{"formula": "Sn₂Si₃C₄Ge", "sg": "R3m", "case": "pressure: 6 GPa", "xc": "revTPSS", "density of states within about 0.2 eV of the Fermi energy [states/eV per atom]": 0.210}
{"formula": "Nb₂AsP", "sg": "Imm2", "case": "under +5.4% shear between [100] and [010]", "xc": "optB88-vdW", "remark": "doubtful", "density of states within about 0.2 eV of the Fermi energy [states/eV per atom]": 0.208}
{"formula": "TaWMo", "sg": "Fmm2", "case": "+3% uniaxial deformation along [100]", "xc": "LAK", "density of states within about 0.2 eV of the Fermi energy [states/eV per atom]": 0.487, "average Fermi velocity [10⁵ m/s]": 6.842}
{"formula": "LiScFe2O4", "sg": "P4/mmm", "xc": "PBE", "density of states within about 0.2 eV of the Fermi energy [states/eV per atom]": 0.454, "spin polarisation in the vicinity of the Fermi level [%]": -58.79, "highest spin moment of any atom [Bohr magnetons]": 2.616}
{"formula": "L12 Ni₃Fe", "sg": "Pm-3m", "case": "ε_biax = +2% in the (001) plane", "xc": "LDA", "density of states within about 0.2 eV of the Fermi energy [states/eV per atom]": 0.831, "spin polarisation in the vicinity of the Fermi level [%]": -60.59, "highest spin moment of any atom [Bohr magnetons]": 2.775, "expt.": "unstrained Ni3Fe (Pm-3m): ordered moment 2.97 μB (for Fe, neutron diffraction)"}
{"formula": "TlGaAs₂", "sg": "P4/mmm", "xc": "r2SCAN", "density of states within about 0.2 eV of the Fermi energy [states/eV per atom]": 0.349, "average Fermi velocity [10⁵ m/s]": 9.117}
{"formula": "SrTi₂SnS₆", "sg": "P4/mmm", "case": "pressure: 2 GPa", "xc": "vdW-DF", "density of states within about 0.2 eV of the Fermi energy [states/eV per atom]": 0.284}
{"formula": "Ag5In4Sn", "sg": "Cm", "xc": "r²SCAN+D3(BJ)", "density of states within about 0.2 eV of the Fermi energy [states/eV per atom]": 0.319}